monoclinic Nb2O8TiV (space group Cm, No. 8), -1.5% uniaxial strain along [010] by DFT (PBEsol) → net magnetization 0.18 Bohr magnetons per atom
rhombohedral AlGaIn2O6 (space group R3, No. 146), +0.8% biaxial strain in the (0001) plane by HSE06@PBE → calculated bandgap 3.42 eV
GeSb2SeTe3, 2D sheet, +1% uniaxial strain along a shortest lattice vector by DFT (PBE) → average nearest-neighbor distance ⟨d_NN⟩ 2.932 Å, out-of-plane distance between the outermost atoms 11.02 Å, minimum first-shell distance around Se 2.675 Å, distance from Se to its farthest first-shell neighbor 2.700 Å, transverse in-plane strain ε_trans -0.237 %
trigonal CGe2Si2Sn (space group P3m1, No. 156), +2% biaxial strain in the (0001) plane, other dimensions held by DFT-LDA → calculated bandgap 0.00 eV
orthorhombic As2CrMg2O9 (space group Iba2, No. 45) by PBE+U → cell volume per atom 14.7 Å^3/atom
GeWS2Te2 (space group P3m1) by rev-vdW-DF2 → density of states within about 0.2 eV of the Fermi energy 0.557 states/eV per atom
TiNb4Ru5 (space group P4/mmm) by DFT (r2SCAN) → cell volume per atom 15.5 Å^3/atom
wurtzite cuprous chloride by SevenNet-l3i5 (machine-learned potential) → bulk elastic modulus 51 GPa; vs experiment: CuCl (sphalerite, F-43m): bulk modulus 39.3 GPa
PbHfCSn (space group P3m1) by r²SCAN+rVV10 (remark: doubtful: it includes the strain energy of another functional's geometry) → formation enthalpy 0.05 eV/atom
monoclinic As2GdPd3 (space group C2/m, No. 12) by PBE+U → net magnetization 0.40 Bohr magnetons per atom
Bi3SSb3Se2Te6, 2D sheet, +3% uniaxial strain in its plane, at right angles to a shortest lattice vector by DFT (PBE) → electron effective mass m* 0.10 m_0
MgZnSe2 (space group R3m) by SevenNet-l3i5 (machine-learned potential) → cell volume per atom 25.4 Å^3/atom
trigonal AsHgMg2P (space group P3m1, No. 156) by DFT (PBE) → formation enthalpy -0.33 eV/atom
orthorhombic Ga2N5Sc2Y (space group Imm2, No. 44), +1.6% uniaxial strain along [001] by PET-OMAD-S+D3(BJ) (machine-learned potential) → energy difference ΔE with respect to the unstrained lattice 2.788 meV/atom, applied uniaxial stress (σ > 0 for tension) 4.974 GPa
rhombohedral zinc metastannate (space group R3m, No. 160) by PBE+D3(BJ) → density 6.378 g/cm^3, average nearest-neighbor distance ⟨d_NN⟩ 2.049 Å, lattice constant a 3.414 Å, c lattice constant 17.96 Å, mean distance between the tin site and the 6 closest atoms 2.160 Å
rhombohedral AlGaO3 (space group R32, No. 155), -1.2% biaxial strain in the (11-20) plane by DFT-LDA → calculated direct gap E_g,dir 4.155 eV; vs experiment: AlGaO3 (alloy, R-3c): band gap 6.45 eV (film, XPS energy-loss onset)